- 1T-CoTe2: DFT-PBEsol calculated bandgap 0.00 eV; vs lab value: CoTe2 (Pnnm): band gap = 0 eV (a metal, no gap)